{"formula": "L10 PtNi", "xc": "EAM (force field)", "mean atomic volume [A^3/atom]": 12.6}
{"formula": "GaBP2", "sg": "P3m1", "xc": "r2SCAN", "mean atomic volume [A^3/atom]": 15.8}
{"formula": "Sc4La4Ge4CN", "sg": "Cmmm", "case": "+0.8% [100] uniaxial strain", "xc": "PBEsol", "mean atomic volume [A^3/atom]": 22.0}
{"formula": "CuAuY2", "sg": "Pmc21", "xc": "r2SCAN", "mean atomic volume [A^3/atom]": 22.8}
{"formula": "TiAu4", "sg": "I4/m", "xc": "HSE06", "mean atomic volume [A^3/atom]": 16.9}
{"formula": "WTaSSe3", "sg": "P-3m1", "case": "P = 8 GPa", "xc": "r2SCAN+D3(BJ)", "mean atomic volume [A^3/atom]": 18.4}
{"formula": "hcp Cu", "sg": "P63/mmc", "xc": "MACE-MPA-0 (machine-learned potential)", "mean atomic volume [A^3/atom]": 12.0, "lab value": "Cu (Fm-3m): volume 11.50 Å³/atom (diffraction)"}
{"formula": "CClF3 (chlorotrifluoromethane)", "sg": "Cmc21", "case": "P = 6 GPa", "xc": "MACE-MPA-0+D3(BJ) (machine-learned potential)", "mean atomic volume [A^3/atom]": 12.7}
{"formula": "Hg3Cd2S5", "sg": "R-3m", "xc": "r2SCAN", "mean atomic volume [A^3/atom]": 20.9}
{"formula": "ordered Zr0.5Ti0.5N", "sg": "C2/m", "case": "-1.5% [100] uniaxial strain", "xc": "r2SCAN", "mean atomic volume [A^3/atom]": 10.8}
{"formula": "GdCaPTe", "sg": "R3m", "xc": "HSE12", "mean atomic volume [A^3/atom]": 27.8}
{"formula": "Sn2Mo15Se19", "sg": "R-3c", "case": "biaxial ε∥ = -1%, (0001) plane", "xc": "PET-MAD-S 1.6 (machine-learned potential)", "mean atomic volume [A^3/atom]": 22.2}
{"formula": "HfMo3Se2Te6", "sg": "P3m1", "xc": "BEEF-vdW", "mean atomic volume [A^3/atom]": 26.7}
{"formula": "hcp ruthenium", "sg": "P63/mmc", "case": "biaxial ε∥ = -1.6%, (0001) plane", "xc": "PBEsol", "mean atomic volume [A^3/atom]": 13.0, "lab value": "unstrained Ru (P63/mmc): volume 13.55 Å³/atom (diffraction)"}
{"formula": "Gd2B3C2", "sg": "Cmmm", "case": "+0.75% [001] uniaxial strain", "xc": "r2SCAN", "mean atomic volume [A^3/atom]": 12.5}
{"formula": "Hg2PtPd2O8", "sg": "C2/m", "xc": "r2SCAN", "mean atomic volume [A^3/atom]": 13.1}
{"formula": "B4NP2As", "sg": "Pmm2", "xc": "mBEEF", "mean atomic volume [A^3/atom]": 10.5}
{"formula": "ReEuNO2", "sg": "I4/mcm", "xc": "PBE+U", "mean atomic volume [A^3/atom]": 12.6}
{"formula": "Hg3Cd3Se5Te", "sg": "C2/m", "xc": "PBEsol", "mean atomic volume [A^3/atom]": 23.5}
{"formula": "As5P3", "sg": "P1", "case": "P1 order with 42% unlike pairs", "xc": "PET-OMAD-S+D3(BJ) (machine-learned potential)", "mean atomic volume [A^3/atom]": 18.9}
{"formula": "Co4Pd3", "sg": "I4/mmm", "xc": "PET-OMat-S (machine-learned potential)", "mean atomic volume [A^3/atom]": 12.9}
{"formula": "A15 PtMo3", "case": "biaxial ε∥ = +1%, (001) plane", "xc": "MACE-MPA-0 (machine-learned potential)", "mean atomic volume [A^3/atom]": 15.9, "lab value": "unstrained PtMo3 (Pm-3n): volume 15.50 Å³/atom (diffraction)"}
{"formula": "CuClI", "sg": "P-1", "xc": "r2SCAN+D3(BJ)", "mean atomic volume [A^3/atom]": 25.7}
{"formula": "Ag4PtSc5", "sg": "P4/mmm", "xc": "r2SCAN", "mean atomic volume [A^3/atom]": 19.4}